Simulation summary

r²SCAN gives trigonal Al<sub>2</sub>NbZr<sub>3</sub>C<sub>2</sub> (P3m1, trigonal) ((0001) biaxial strain, ε = +1%) an out-of-plane strain ε<sub>⊥</sub> for the (0001) orientation of -0.710 %.
HSE gives MgBe3Ge4P8 (C2) (-2.25% biaxial strain in the (001) plane) a CBM effective mass of 0.34 m_e.
WC predicts that Ni5Cu3 (R-3m) has a density of states N(E) averaged over approximately E<sub>F</sub> ± 0.2 eV of 1.197 states/eV per atom and a highest spin moment of any atom of 0.362 μB.
r²SCAN gives orthorhombic Zn<sub>3</sub>FeO<sub>4</sub> (Amm2, orthorhombic) (ferromagnetic alignment) a density of states N(E) averaged over approximately E<sub>F</sub> ± 0.4 eV of 0.165 states/eV per atom, a spin polarization near the Fermi level of -83.39 % and a highest spin moment of any atom of 3.650 μB.
r²SCAN gives monoclinic InSn<sub>4</sub>AuSb<sub>4</sub> (P2, monoclinic) (under uniaxial strain of -1.5% in the [001] direction) (remark: doubtful) a density of states N(E) averaged over approximately E<sub>F</sub> ± 0.2 eV of 0.464 states/eV per atom.
r²SCAN gives Mn3Al5 (Cmmm) (-1.5% biaxial strain in the (001) plane) a magnetic moment of 0.00 μB per atom.
HSE gives orthorhombic PbGe<sub>2</sub>SeTe<sub>2</sub> (Immm, orthorhombic) a calculated bandgap of 0.76 eV.
PBEsol+DMFT gives MnZnGa4O8 (F-43m) (-2% biaxial strain in the (111) plane) a largest local d moment surviving at long times in the paramagnet of 4.821 μB and a largest instantaneous d-electron local moment of 4.840 μB.
In experiments on Pd (Fm-3m), the transverse speed of sound is 1900 m/s (fcc) and the Debye temperature is 275 K (fcc, 298 K, calorimetric). GGA-PBEsol predicts that cubic Pd (Fm-3m, cubic) has a speed of sound (shear waves, polycrystal) of 2.100 km s⁻¹ and a Debye characteristic temperature from elastic data of 288.9 K.
HSE predicts that monoclinic Al<sub>2</sub>WTi<sub>2</sub> (C2/m, monoclinic) (remark: without LO-TO splitting) has a highest phonon wavenumber at q = 0 (without LO–TO splitting) of 340 cm-1.
r2SCAN+rVV10 gives orthorhombic Sn<sub>2</sub>C<sub>3</sub> (Imm2, orthorhombic) a formation enthalpy of 1.14 eV/atom.
HSE predicts that Fr2NiF6 (Fm-3m) (-0.75% biaxial strain in the (001) plane) has a volume of 21.4 Å³ per atom.
GGA-PBEsol gives tetragonal CuAgCa<sub>2</sub>S<sub>2</sub>F<sub>2</sub> (P-4m2, tetragonal) (in the unit cell of Sr<sub>2</sub>AgCuS<sub>2</sub>F<sub>2</sub>) a CBM effective mass of 0.28 m_e.
GGA-PBEsol predicts that monoclinic SnPb<sub>2</sub>SrTe<sub>3</sub>S (Pm, monoclinic) (under uniaxial strain of +2% in the [100] direction) has a strain energy per atom of 1.338 meV/atom and a uniaxial tensile stress (negative in compression) of 0.681 GPa.
When unstrained VTe (P63/mmc) is measured, the volume is 20.61 Å³/atom (diffraction). SevenNet-0 (machine-learned potential) predicts that orthorhombic VTe (Cmcm, orthorhombic) (under uniaxial strain of -1.2% in the [100] direction) (remark: doubtful: it relaxed to a cell whose proportions differ from the given one's by over 8%) has a volume of 22.0 Å³ per atom.
GGA-PBEsol predicts that orthorhombic SnCu<sub>2</sub>Te<sub>3</sub> (Imm2, orthorhombic) (at 3 GPa) has a volume of 26.6 Å³ per atom.
r²SCAN gives hexagonal Ag<sub>2</sub>Ni<sub>7</sub> (P-62m, hexagonal) (in the unit cell of Ni<sub>7</sub>Cu<sub>2</sub>) (remark: doubtful) a G<sub>VRH</sub> of 44.03 GPa, a Hill-averaged Young's modulus of 125.9 GPa, a stiffness matrix element C11 of 376.2 GPa, a stiffness matrix element C12 of 318.3 GPa, a stiffness matrix element C13 of 191.2 GPa and a stiffness matrix element C33 of 530.9 GPa.
GGA-PBEsol predicts that cubic Co<sub>4</sub>IrTa (F-43m, cubic) has a density of states N(E) averaged over approximately E<sub>F</sub> ± 0.2 eV of 1.627 states/eV per atom, a spin polarization near the Fermi level of -57.83 % and a highest spin moment of any atom of 1.317 μB.
r²SCAN predicts that tetragonal MgBeO<sub>2</sub> (I-42d, tetragonal) has a G<sub>VRH</sub> of 75.58 GPa, a Hill-averaged Young's modulus of 196.7 GPa, a stiffness matrix element C11 of 265.2 GPa, a stiffness matrix element C12 of 123.5 GPa and a stiffness matrix element C13 of 144.3 GPa.
r²SCAN predicts that tetragonal Zn<sub>5</sub>Co<sub>4</sub>Fe (P4/mmm, tetragonal) has a 589 nm reflectivity of 58.51 %, a refractive index at 589 nm of 2.252, an imaginary part of the refractive index at 589 nm of 3.337, a refractive index at 193 nm of 1.284 and an imaginary part of the refractive index at 193 nm of 2.194.
PET-OMat-S (machine-learned potential) predicts that orthorhombic V<sub>2</sub>CdO<sub>4</sub> (Cmcm, orthorhombic) (remark: not the ground state; doubtful: it relaxed to a cell whose proportions differ from the given one's by over 8%) has a lowest optical-branch frequency at the BZ center (negative for an imaginary mode) of -178.8 cm-1.
PET-OMAD-S (machine-learned potential) predicts that tetragonal ZrNbSi<sub>2</sub>Bi<sub>2</sub> (P4mm, tetragonal) has a volume of 20.0 Å³ per atom.
mBJ gives ScAgV2O7 (C2) a calculated direct band gap of 2.233 eV.
r²SCAN gives monoclinic Zr<sub>5</sub>HfC<sub>3</sub>N<sub>3</sub> (Cm, monoclinic) a density of states N(E) averaged over approximately E<sub>F</sub> ± 0.4 eV of 0.274 states/eV per atom.